Benchmark for ThCr2Si2-type LaPd2As2

Debye temperature: calculated: r2SCAN meta-GGA 271 K; vdW-DF-cx 273 K; PBE0 287 K; HSE06 hybrid DFT 289 K; LAK 267 K; revPBE 249 K; DFT (PBE) 256 K; DFT-LDA 281 K; revPBE+D3 289 K; r2SCANh 283 K; MS2 280 K; optB88-vdW 206 K; SCAN 268 K; DFT (PBEsol) 276 K | expt.: 261 K (calorimetric, low-temperature specific heat)
Band gap: calculated: DFT (PBEsol) 0.00 eV; revPBE 0.00 eV; TPSS 0.00 eV; DFT-LDA 0.00 eV; AM05 0.00 eV; vdW-DF 0.00 eV; revTPSS 0.00 eV; r2SCAN+SOC 0.00 eV; WC 0.00 eV; r2SCAN meta-GGA 0.00 eV; DFT (PBE) 0.00 eV; RPBE 0.00 eV; SCAN 0.00 eV; optB86b-vdW 0.00 eV | expt.: 0 eV (ThCr2Si2 type, collapsed tetragonal, a metal, no gap)